DFT results

We ran HSE06 on O vacancy in Ba2LaNbO6 in C2/m (site 4i at 0.27 0 0.2) (remark: further charges may be stable) and found that its (1+/0) charge transition level below the CBM is 0.27 eV.
When VFe2Pt in P4/mmm is calculated with r2SCAN + SOC, the mL(V) with spins along the c direction is -0.020 Bohr magnetons, the mL(Fe) with spins along the c direction is 0.054 Bohr magnetons, the V orbital magnetic moment (spin quantization axis along a) is -0.014 Bohr magnetons and the Fe orbital magnetic moment (spin quantization axis along a) is 0.059 Bohr magnetons.
We ran r2SCAN + SOC on Ni8RuPt2 in P-1 and found that its anisotropy constant K is 1.06 MJ/m³, its E_MAE is 0.096 meV per magnetic atom, its μ₀H_a is 3.4 T, its magnetic hardness parameter κ is 1.49 and its theoretical maximum energy product is 120 kJ/m³.
We ran r²SCAN on ScSb on Si(111) and found that its interfacial energy γ is 0.57 J/m².
When CaNi4Ag in F-43m is calculated with r²SCAN, the spin-wave stiffness is 412 meV Å² and the exchange constant A is 3.7 pJ/m.
When BiSbTeSe2 in R3m is calculated with PBE0, the a is 4.173 angstrom and the cell parameter along the c axis is 31.225 angstrom. In the lab, it shows a = 4.16, c = 29.41 Å (powder XRD of crushed crystals).
We ran r²SCAN on La3Ge2 in P4/mbm and found that its density of states at the Fermi level is 0.54 per eV per atom and its bare linear specific-heat coefficient γb is 6.35 mJ/(mol K²).
When Sr2Fe(PO4)3 in C2/c is calculated with r2SCAN+U shifted to the HSE06 gap, the 589 nm absorption coefficient due to k-conserving transitions is 12 per μm.
We ran r²SCAN on Fe14RhIr in P4/mmm and found that its Vzz(Ir) is 1.05 ×10²¹ V/m², its EFG asymmetry parameter η at the Ir site is 0.00, its Ir quadrupolar coupling magnitude is 20.8 MHz and its max. NQR freq. (Ir) is 10.4 MHz.
When TiRhPt2 in P4/mmm is calculated with r²SCAN, the Vzz(Pt) is -6.00 ×10²¹ V/m² and the EFG asymmetry parameter η at the Pt site is 0.33.
We ran r2SCAN+rVV10 on TlHgAuS2 in P2/c and found that its Vzz(Au) is -54.8 ×10²¹ V/m², its EFG asymmetry parameter η at the Au site is 0.12, its Au quadrupolar coupling magnitude is 725 MHz and its max. NQR freq. (Au) is 363 MHz.
We ran r²SCAN on Y8Sn5P in I-4 and found that its Curie temperature is 24 K, its mean-field critical temperature is 26 K, its ΘCW is 26 K, its energy width of the spin-wave spectrum is 164 meV, its spin-wave stiffness is 1080 meV Å² and its exchange constant A is 0.93 pJ/m.
When VCl3 in R-3 is calculated with r2SCAN0, the formation energy from the elements is -2.0 eV/atom. In experiments on it, the formation enthalpy is -137 kcal/mol (298 K).
When Ce2RuRh3P4 in P-4m2 is calculated with r²SCAN, the 5d orbital population per Ce atom (occupied states) is 2.4, the barycentre of the filled part of the Ce 5d band referenced to the Fermi energy is -3.11 eV, the 4f orbital population per Ce atom (occupied states) is 1.1, the barycentre of the filled part of the Ce 4f band referenced to the Fermi energy is -0.66 eV, the 4d orbital population per Ru atom (occupied states) is 7.4 and the barycentre of the filled part of the Ru 4d band referenced to the Fermi energy is -2.84 eV.
We ran r²SCAN on Au-197 Mossbauer data on Sc5Mg2Ni2Au in P4/mbm and found that its quadrupole splitting ΔEQ of Au is 1.23 mm/s, its Vzz(Au) is 11.6 ×10²¹ V/m² and its EFG asymmetry parameter η at the Au site is 0.00.
We ran r2SCAN + SOC on K2CuCrSe4 in Fddd and found that its anisotropy constant K is 0.097 MJ/m³ and its E_MAE is 0.13 meV per magnetic atom.
We ran r²SCAN on Hf2RhPt in Pmc21 and found that its Vzz(Pt) is 24.3 ×10²¹ V/m² and its EFG asymmetry parameter η at the Pt site is 0.56.
We ran r2SCAN + SOC on Al5P3S3 in Pmm2 and found that its intrinsic a-axis conductivity per unit relaxation time (σa/τ) at T = 900 K is 8e-05 ×10¹⁸ per Ω m s, its conductivity-to-relaxation-time ratio (undoped, b direction, 900 K) is 2.3e-05 ×10¹⁸ per Ω m s and its undoped conductivity σ along lattice vector c divided by scattering time τ at 900 K is 3.7e-05 ×10¹⁸ per Ω m s.
When Mg3HgTe4 in P-43m is calculated with r2SCAN+rVV10, the average linear coefficient of thermal expansion (CTE) at 1300 K is 5.5 ppm/°C.
We ran r²SCAN on La5Ga2Te in I4/mcm and found that its elastic stiffness C66 is 15.5 GPa.
We ran r2SCAN+rVV10 on HgGa2SnCl8 in R-3m and found that its Vzz(Hg) is -1.29 ×10²¹ V/m², its EFG asymmetry parameter η at the Hg site is 0.00, its Hg quadrupolar coupling magnitude is 12.0 MHz and its max. NQR freq. (Hg) is 6.02 MHz.
When p-type transport in Bi3InS6 in R3m is calculated with r2SCAN + SOC (remark: The undoped crystal's own electrons and holes change the coefficient by 10 μV/K or more up to 10¹⁸ per cm³ at 600 K and up to 10¹⁹ at 900 K, and the second set's often at heavier doping and lower temperature too. Those values, of which some even have their sign reversed, hang on the gap, and on giving electrons and holes the same relaxation time. r2SCAN usually makes a gap too narrow. HSE06 gives these bands a gap of 0.81 eV), the maximum S²σ/τ at 300 K is 8.2 ×10¹⁰ W/(m K² s), the maximum S²σ/τ at 600 K is 18 ×10¹⁰ W/(m K² s) and the maximum S²σ/τ at 900 K is 30 ×10¹⁰ W/(m K² s).
We ran HSE06 on Li2NiAlO4 in P2/m and found that its calculated bandgap energy is 2.4 eV.
When CB electrons in LaZr2F11 in Ibam is calculated with HSE06 + SOC, the maximum S²σ/τ at 300 K is 11 ×10¹⁰ W/(m K² s), the maximum S²σ/τ at 600 K is 18 ×10¹⁰ W/(m K² s) and the maximum S²σ/τ at 900 K is 20 ×10¹⁰ W/(m K² s).
When Mg2TiSnO6 in R3 is calculated with r²SCAN, the electron-polaron mass m_pol is 4.2 m0.
When C15 CsBi2 is calculated with r2SCAN+rVV10, the heat of formation with spin-orbit effects included is -0.453 eV/atom.
We ran r²SCAN on Ta4AuZnC2 in P-6m2 and found that its Vzz(Au) is -41.5 ×10²¹ V/m², its EFG asymmetry parameter η at the Au site is 0.00, its Au quadrupolar coupling magnitude is 548 MHz and its max. NQR freq. (Au) is 274 MHz.
We ran r2SCAN with HSE06 band edges on a Cl_O center in BaZrO3 in I4/mcm (4a position (0, 0, 0.25), optimal growth conditions for forming this defect) (remark: further charges may be stable) and found that its defect formation energy at mid-gap is 0.78 eV.
We ran r2SCAN + SOC on MnFeCo2 in P4/mmm and found that its anisotropy constant K is -0.10 MJ/m³ and its E_MAE is -0.0074 meV per magnetic atom.
When Au-197 Mossbauer data on Ca8Au2Al in C2/m is calculated with r²SCAN, the quadrupole splitting ΔEQ of Au is -0.58 mm/s, the Vzz(Au) is -5.20 ×10²¹ V/m² and the EFG asymmetry parameter η at the Au site is 0.59.
We ran r2SCAN+rVV10 with HSE06 band edges on interstitial Sm in NaSmSe2 in R-3m (in the growth that favours it most) (remark: further charges may be stable) and found that its formation energy in the +3 charge state with the Fermi level at the valence band maximum is -4.10 eV and its formation energy in the +2 charge state with the Fermi level at the valence band maximum is -2.13 eV.
We ran r²SCAN on Au-197 Mossbauer data on Ca4PtAu in C2/c and found that its quadrupole splitting ΔEQ of Au is 0.77 mm/s, its Vzz(Au) is 7.29 ×10²¹ V/m² and its EFG asymmetry parameter η at the Au site is 0.00.